{"formula": "Mg2InCr3S8", "sg": "R-3m, rhombohedral", "xc": "AK13", "remark": "not the ground state", "largest single-site spin moment (m_max) [Bohr magnetons]": 3.169}
{"formula": "Ca2Pd2Cu", "case": "(100) film, about 7 Å thick (on the ordered crystal's own axes), with Mg for the outermost Ca", "xc": "DFT (PBEsol)", "DOS near EF (about ±0.2 eV) [states/eV per atom]": 0.445}
{"formula": "Hf4ZrTiN6", "sg": "P3", "case": "neutral N interstitial, 36-atom cell", "xc": "HSE06 hybrid DFT", "DOS near EF (about ±0.4 eV) [states/eV per atom]": 0.199}
{"formula": "Sr4PSe2", "sg": "Cmcm, orthorhombic", "case": "Te(P) center, on 1 of 6 sublattice sites", "xc": "r2SCAN meta-GGA", "DOS near EF (about ±0.4 eV) [states/eV per atom]": 0.422}
{"formula": "ordered Ga0.2Al0.8P0.4As0.6", "sg": "Cm, monoclinic", "xc": "DD-RSH-CAM", "calculated maximum gap around the Fermi energy [eV]": 2.231, "calculated ε(lowest unoccupied) − ε(highest occupied) [eV]": 2.231}
{"formula": "BaIn3Bi2", "sg": "C2/m", "case": "(001) surface, 7.9 Å film", "xc": "HSE06 hybrid DFT", "remark": "doubtful: it includes the strain energy of another functional's geometry", "specific surface energy [J m-2]": 0.29}
{"formula": "Y4PtAl3", "sg": "Pmm2, orthorhombic", "case": "V(Y)^0 center (next to 6 Al and 1 Pt), 32-site supercell", "xc": "HSE06 hybrid DFT", "DOS near EF (about ±0.4 eV) [states/eV per atom]": 0.609}
{"formula": "IrB", "sg": "Pnma", "xc": "DFT (PBEsol)", "lattice constant a [Å]": 5.749, "unit cell dimension b [Å]": 3.823, "lattice constant c [Å]": 4.036, "mass density [g/cc]": 15.20, "average nearest-neighbour interatomic distance [Å]": 2.095, "shortest interatomic contact [Å]": 2.095}
{"formula": "In3PAs2", "sg": "Imm2, orthorhombic", "measured": "In3PAs2 (alloy, F-43m): band gap = 0.7 eV (0 K, transmission edge and photoluminescence)", "xc": "LAK", "calculated smallest valence-to-conduction band gap at the same k-point [eV]": 0.851}
{"formula": "Mg4Ag3In", "sg": "P4/mmm, tetragonal", "xc": "MS-PBEl", "DOS near EF (about ±0.4 eV) [states/eV per atom]": 0.274}
{"formula": "CoCu4Al5", "sg": "C2/m", "case": "(100) surface, 10.0 Å film", "xc": "r2SCAN meta-GGA", "remark": "doubtful", "DOS near EF (about ±0.2 eV) [states/eV per atom]": 0.421}
{"formula": "MgSiPAs", "sg": "I212121, orthorhombic", "case": "Se(As) center, on 1 of 10 sublattice sites", "xc": "optB88-vdW", "remark": "doubtful: it includes the strain energy of another functional's geometry", "substitutional energy [eV]": 0.35}
{"formula": "CaPdAlSi2", "sg": "I-4m2, tetragonal", "case": "(100) surface, 4.1 Å thick layer", "xc": "HSE06 hybrid DFT", "DOS near EF (about ±0.2 eV) [states/eV per atom]": 0.170}
{"formula": "Ni2Cu2Al3", "sg": "R3m, rhombohedral", "case": "(11-20) surface, 5.4 Å thick layer", "xc": "HSE06 hybrid DFT", "calculated band gap [eV]": 0.00}
{"formula": "Ti3Cu4", "sg": "I4/mmm, tetragonal", "measured": "ordered moment = 0.17 μB (single crystal, for Ti, 5 K, single-crystal neutron diffraction)", "xc": "BEEF-vdW", "DOS near EF (about ±0.4 eV) [states/eV per atom]": 0.582, "electron spin polarization in an energy window around EF [%]": 2.13, "largest single-site spin moment (m_max) [Bohr magnetons]": 0.313}
{"formula": "Hf2Ta3VC6", "sg": "P3m1, trigonal", "xc": "HISS", "DOS near EF (about ±0.4 eV) [states/eV per atom]": 0.221}